First-principles data

Mo4S3Se5 (space group #156), P3m1 atomic arrangement with 10% mixed pairs by PET-MAD-S 1.6+D3(BJ) (machine-learned potential) → E_rel (reference: P3m1 ordering, 15% unlike pairs) 0.073 meV per atom
Nb3WO8 (space group Immm), at 20 GPa by DFT (PBE) → density of states within about 0.4 eV of the Fermi energy 0.425 states/eV per atom
PbSn3O4 (space group #8), under 2 GPa pressure by rev-vdW-DF2 → lattice parameter a 4.995 angstrom, b 4.714 angstrom, c 11.69 angstrom, ρ_calc 7.568 g/cm³, ⟨dNN⟩ 2.173 angstrom
cubic perovskite SrZrO3 by vdW-DF-C09 → volume 14.2 A^3/atom; vs experiment: SrZrO3 (Pnma): volume = 13.79 Å³/atom (diffraction)
scheelite-type HfGeO4, uniaxial [110] strain of +1.5% by SevenNet-0 (machine-learned potential) → volume 10.6 A^3/atom; vs experiment: unstrained HfGeO4 (I41/a): volume = 10.34 Å³/atom (diffraction)
SiMoN2 (space group #156) by RPBE+SOC → computed electronic band gap 0.00 eV
V6CN5 (space group P2/m) by PET-MAD-S 1.6 (machine-learned potential) → incompressibility 276 GPa
InGaAsSb (space group #25), +1.5% biaxial strain in (001), no Poisson relaxation by mBJ → computed minimum direct band gap 0.181 eV